When ZrNiGe in P63mc is calculated with DFT-r2SCAN, the volume is 15.9 Å³ per atom.
When In₂ZrF₆ in C2/m (-2% uniaxial strain along [100]) is calculated with DFT-r2SCAN (remark: doubtful: the cell may not be fully relaxed), the volume is 19.2 Å³ per atom.
When alpha-sodium metaaluminate is calculated with DFT-PBEsol, the volume is 9.4 Å³ per atom.
When ordered Cd₀.₅Hg₀.₅S in R3m (at 3 GPa) is calculated with HISS, the volume is 24.2 Å³ per atom.
We ran rVV10 on In₃TeS₂ in C2/m and found that its volume is 31.1 Å³ per atom.
We ran DFT-PBEsol on Mg₂HfIn in C2/m and found that its volume is 20.6 Å³ per atom.
We ran rVV10 on HfZrTiTe6 in P3m1 and found that its volume is 30.2 Å³ per atom.
When Cs₂SnHgBr₆ in R-3 (+2.4% biaxial strain in the (0001) plane) is calculated with DFT-r2SCAN, the volume is 37.7 Å³ per atom.
When B₂Al₂NAsP₂ in C2 is calculated with HISS, the volume is 13.5 Å³ per atom.
We ran SG4 on In₂GaSb₃ in P3m1 and found that its volume is 32.5 Å³ per atom.
When moganite (silicon dioxide) is calculated with DFT-r2SCAN, the volume is 12.7 Å³ per atom. Experiment gives it a volume of 12.67 Å³/atom (298 K, diffraction).
When ScSF in P4/nmm is calculated with SevenNet-0+D3(BJ) (machine-learned potential), the volume is 13.8 Å³ per atom.
We ran r2SCAN+SOC on SrAuSn in P4/nmm and found that its volume is 28.3 Å³ per atom. As measured, SrAuSn (Pnma) has a volume of 25.91 Å³/atom (diffraction).
When ordered Cd₀.₅Mg₀.₅Se₀.₂₅Te₀.₇₅ in Pmm2 is calculated with DFT-r2SCAN, the volume is 32.6 Å³ per atom.
When delafossite copper scandium oxide in R-3m is calculated with DFT-PBEsol, the volume is 12.8 Å³ per atom. When it is measured, the volume is 12.75 Å³/atom (diffraction).
When C54-titanium disilicide is calculated with TM, the volume is 13.8 Å³ per atom. When TiSi2 (Fddd) is measured, the volume is 14.14 Å³/atom (diffraction).